When NH4KI2 [I41/amd] is calculated with r²SCAN shifted to the HSE06 gap+SOC, the refractive index at 589 nm (across c) is 1.76 and the refractive index at 589 nm (along c) is 1.75.
When YCoRu [Imma] is calculated with DFT (r2SCAN), the magnetic moment is 0.00 μB/atom.
When Sb-121 Moessbauer spectrometry of Sc10In3Sb3 [P-62m] is calculated with DFT (r2SCAN), the isomer shift against InSb (Sb) is 1.60 mm/s, the quadrupole coupling (Sb) is -4.28 mm/s, the field gradient Vzz (Sb) is 9.77 ×10²¹ V/m² and the field gradient's asymmetry (Sb) is 0.02.
We ran r²SCAN+SOC on defect chalcopyrite ZnGa2Te4 [I-4] and found that its valence split off energy is 0.85 eV, its valence spin splitting is 0.00 meV, its valence spin splitting coefficient α is 0.12 eV Å, its conduction spin splitting is 2 meV and its conduction spin splitting coefficient α is 0.10 eV Å.
We ran DFT (r2SCAN) on Sr4RhBi [C2/c] and found that its resistivity times mean free path along worst axis is 96.1 ×10⁻¹⁶ Ω m² and its spin polarisation of current is 21 %.
We ran DFT (r2SCAN) on ScPd6Sn [P4/mmm] and found that its mean interband ε2 from 800 to 2500 nm is 33.
We ran DFT (r2SCAN) on CaMgAgSn2 [I-4m2] and found that its interband ε2 (0.5 eV) is 9.7, its interband ε2 (0.75 eV) is 6.7, its interband ε2 (1 eV) is 8.1, its interband ε2 (1.25 eV) is 11, its interband ε2 (1.5 eV) is 19 and its interband ε2 (2 eV) is 18.
When Ra(OH)Br [Pnma] is calculated with DFT (r2SCAN), the formation energy is -2.15 eV/atom.
We ran r²SCAN+rVV10 on CsRbGa2Cl8 [R-3] and found that its formation energy is -1.82 eV/atom.
When C6H6CdN10O2S [P-1] is calculated with r²SCAN+rVV10 shifted to the HSE06 gap, the onset of direct absorption at 1 per μm is 4.23 eV, the theoretical onset above band gap is 0.02 eV, the onset of direct absorption at 10 per μm is 5.13 eV, the direct absorption at 589 nm is 0.00 per μm and the efficiency of an ideal solar cell 0.5 μm thick by direct absorption is 0.0 %.
When YRuGa3 [Pm-3m] is calculated with DFT (r2SCAN), the shear modulus is 65.8 GPa, the Young's modulus is 167 GPa, the Poisson ratio is 0.27, the density is 7.63 g/cm³, the hydrostatic bulk modulus is 121 GPa and the universal anisotropy index is 0.39.
When C14 Laves phase LuRe2 is calculated with DFT (r2SCAN), the mean Bader basin volume (Lu) is 13.5 Å³ and the mean Bader basin volume (Re) is 20.1 Å³.
We ran DFT (r2SCAN) on PtAgZn4 [C2/m] and found that its field gradient Vzz (Ag) is 4.26 ×10²¹ V/m² and its field gradient's asymmetry (Ag) is 0.43.
When ordered BaPt2Sn0.5Ge1.5 [P-4m2] is calculated with DFT (r2SCAN), the colour CIELAB (L*) is 82, the colour CIELAB (a*) is -5, the colour CIELAB (b*) is 12 and the colour CIELAB (C*) is 13.
When C16H12F3NO3 [P-1] is calculated with r²SCAN+rVV10, the electrons per atom (filled shells, C 2p) is 2.6, the band centre from the valence band top (filled shells, C 2p) is -5.00 eV, the electrons per atom (filled shells, H 1s) is 0.7, the band centre from the valence band top (filled shells, H 1s) is -5.91 eV, the electrons per atom (filled shells, O 2p) is 4.7 and the band centre from the valence band top (filled shells, O 2p) is -2.88 eV.
We ran hybrid DFT (HSE06) on Sr2Co2O5 [Ima2] and found that its sizes of the largest moments within atomic spheres (Co) is 3.03 μB and its sizes of the largest moments within atomic spheres (O) is 0.30 μB. When Sr2Co2O5 (Ima2) is measured, the ordered moment is 3.12 μB (for Co, give or take 0.13, the larger of two, on the octahedral site, at 10 K, by neutron diffraction, on a powder).
We ran DFT (r2SCAN) on Li2CdSb [Fm-3m] and found that its mean Bader basin volume (Li) is 3.7 Å³, its mean Bader basin volume (Cd) is 28.1 Å³ and its mean Bader basin volume (Sb) is 41.9 Å³.
We ran DFT (r2SCAN) on Ra2Ag5AmS6 [C2/m] and found that its site moments (Am) is 5.90 μB.
When MnTeO4 [P21/c] is calculated with r²SCAN+SOC, the magnetic anisotropy constant is 0.40 MJ/m³ and the magnetic anisotropy energy is 0.18 meV per magnetic atom.
We ran DFT (r2SCAN) on YMn4B [P6/mmm] and found that its interband ε2 (3 eV) is 12 and its interband ε2 (5 eV) is 6.9.
When AgGeNbO5 [C2/c] is calculated with r²SCAN shifted to the HSE06 gap, the refractive index at long wavelengths is 2.07, the electronic permittivity is 4.30, the refractive index at 589 nm is 2.14, the birefringence at long wavelengths is 0.103, the birefringence at 589 nm is 0.128 and the Abbe number is 21.
We ran DFT (r2SCAN) on TiFeGe [Pnma] and found that its electrons per atom (filled shells, Ge 4p) is 3.3 and its band centre from the Fermi level (filled shells, Ge 4p) is -3.64 eV.
We ran DFT (r2SCAN) on NiZn2In [Cmcm] and found that its electrons per atom (filled shells, Ni 3d) is 9.0, its band centre from the Fermi level (filled shells, Ni 3d) is -1.87 eV, its electrons per atom (filled shells, Zn 3d) is 10, its band centre from the Fermi level (filled shells, Zn 3d) is -7.48 eV, its electrons per atom (filled shells, In 5s) is 1.5 and its band centre from the Fermi level (filled shells, In 5s) is -5.81 eV.
We ran r²SCAN+rVV10 on Ra2SiPo2S2 [P21/m] and found that its mean Bader charge (Ra) is 1.49 e, its mean Bader charge (Si) is 1.61 e, its mean Bader charge (Po) is -0.85 e and its mean Bader charge (S) is -1.44 e.
We ran DFT (r2SCAN) on ScTi2Rh3 [P4/mmm] and found that its interband ε2 (3 eV) is 18 and its interband ε2 (5 eV) is 13.
We ran DFT (r2SCAN) on SrCaPd5As2 [P4/mmm] and found that its resistivity times mean free path along worst axis is 18.6 ×10⁻¹⁶ Ω m².
When CaNiIrGa2 [I-4m2] is calculated with DFT (r2SCAN), the mean Bader basin volume (Ca) is 13.4 Å³, the mean Bader basin volume (Ni) is 15.1 Å³, the mean Bader basin volume (Ir) is 23.8 Å³ and the mean Bader basin volume (Ga) is 17.1 Å³.
We ran DFT (r2SCAN) on YPd3As2 [C2/m] and found that its formation energy is -0.84 eV/atom.
We ran DFT (r2SCAN) on Ca7Tl3N2 [Cmmm] and found that its elastic constant (C44) is 39.6 GPa, its elastic constant (C55) is 43.2 GPa and its elastic constant (C66) is 39.8 GPa.
We ran r²SCAN+SOC on K3Ta2AsSe11 [Cc] and found that its valence spin splitting is 31 meV and its conduction spin splitting is 4 meV.
We ran r²SCAN+rVV10 on C18H18N8Pd [P-1] and found that its mean Bader basin volume (Pd) is 18.8 Å³, its mean Bader basin volume (C) is 9.2 Å³, its mean Bader basin volume (N) is 13.5 Å³ and its mean Bader basin volume (H) is 6.4 Å³.
When SmCo2In [Pmma] is calculated with DFT (r2SCAN), the density is 8.49 g/cm³.